{"compound": "zinc telluride (ZnTe)", "method": "HSE06@PBE", "computed minimum direct band gap [eV]": 2.189, "experiment": "band gap = 2.3 eV (300 K)"}
{"compound": "SnGeSi2O8", "space_group": "P1", "system": "+2.4% biaxial strain in the (001) plane", "method": "HSE06@PBE", "computed minimum direct band gap [eV]": 5.064}
{"compound": "InGa3Al2P2As4", "space_group": "P1, #1", "system": "-2% uniaxial strain along [100]", "method": "HSE06@PBE", "computed minimum direct band gap [eV]": 1.786}
{"compound": "PbHgZnTe3", "space_group": "P3m1, #156", "method": "hybrid DFT (HSE06)", "computed minimum direct band gap [eV]": 1.108}
{"compound": "ordered In0.5Al0.5N", "space_group": "Cm, #8", "method": "HSE06@PBE", "computed minimum direct band gap [eV]": 2.296, "experiment": "In0.5Al0.5N (alloy, wurtzite, P63mc): optical gap = 2.56 eV (film, sputtered on sapphire, degenerate n-type 10^20-10^21 cm-3, Burstein-Moss shifted)"}
{"compound": "orthorhombic BaI2", "space_group": "Pnma", "method": "HSE06@PBE", "computed minimum direct band gap [eV]": 4.191}
{"compound": "ordered Ge1.5Si1.5N4", "space_group": "C2, #5", "system": "+3% biaxial strain in the (001) plane", "method": "r2SCAN+D3(BJ)", "computed minimum direct band gap [eV]": 3.064}
{"compound": "ordered Cd0.5Zn0.5Se", "space_group": "P-4m2, #115", "system": "on the lattice of CdZnS2", "method": "DFT-LDA", "computed minimum direct band gap [eV]": 0.848, "experiment": "unstrained Cd0.5Zn0.5Se (alloy, F-43m): band gap = 2.1 eV (experimental value quoted from Adachi's 2009 compilation)"}
{"compound": "Li2ZrWO6", "space_group": "R3", "method": "PBE0@PBE", "computed minimum direct band gap [eV]": 5.851}
{"compound": "SnHfO4", "space_group": "F-43m", "method": "HSE03", "computed minimum direct band gap [eV]": 5.215}
{"compound": "H4CoO2BrCl", "space_group": "Cm, #8", "system": "spins alternating (001) planes", "method": "DFT (PBE)", "computed minimum direct band gap [eV]": 0.724}
{"compound": "3R-tungsten(IV) sulfide", "space_group": "R3m, #160", "system": "+1.6% uniaxial strain along [11-20], other dimensions held", "method": "HSE06@PBE", "computed minimum direct band gap [eV]": 2.318, "experiment": "unstrained WS2 (3R, R3m): smallest direct gap = 2.06 eV (77 K, A exciton transition energy, exciton binding not added)"}
{"compound": "ordered Sn0.25Si0.75", "space_group": "P-4m2, #115", "method": "MS2", "computed minimum direct band gap [eV]": 0.858}
{"compound": "ZrSiC2", "space_group": "P3m1, #156", "system": "+0.8% biaxial strain in the (0001) plane", "method": "r2SCAN+D3(BJ)-ATM", "computed minimum direct band gap [eV]": 1.245}
{"compound": "HfSn2SiO8", "space_group": "Cmm2, #35", "method": "HSE06@PBE", "computed minimum direct band gap [eV]": 3.834}
{"compound": "cubic GeTe", "space_group": "Fm-3m", "method": "hybrid DFT (HSE06)", "computed minimum direct band gap [eV]": 0.290}
{"compound": "BaAlSiH", "space_group": "P3m1, #156", "method": "HSE06@PBE", "computed minimum direct band gap [eV]": 1.743}
{"compound": "HgZnS2", "space_group": "Cm", "system": "+0.75% biaxial strain in the (010) plane", "method": "DFT (r2SCAN)", "computed minimum direct band gap [eV]": 0.816}
{"compound": "ordered Sn0.75Si0.25", "space_group": "P3m1, #156", "method": "HSEsol", "remark": "doubtful: the step to a band edge, which was taken from another method's bands, may not hold here", "computed minimum direct band gap [eV]": 0.327}
{"compound": "SiGe3C4", "space_group": "P-43m", "system": "+1% uniaxial strain along [001]", "method": "r2SCAN+D3(BJ)", "computed minimum direct band gap [eV]": 1.972}
{"compound": "Na4AuCuP2", "space_group": "C2/m", "system": "+1.5% biaxial strain in the (100) plane", "method": "PBE+D3(BJ)", "computed minimum direct band gap [eV]": 0.452}
{"compound": "PbAs2O6", "space_group": "P-31m", "system": "on the lattice of HgAs2O6", "method": "WC", "computed minimum direct band gap [eV]": 2.238}
{"compound": "SrSnS2", "space_group": "P21/c, #14", "method": "HSE06@PBE", "computed minimum direct band gap [eV]": 1.823}
{"compound": "rutile-type silicon(IV) oxide", "method": "DFT (PBEsol)", "computed minimum direct band gap [eV]": 5.528, "experiment": "optical gap = 8.75 eV (single crystal, 290 K, optical absorption threshold)"}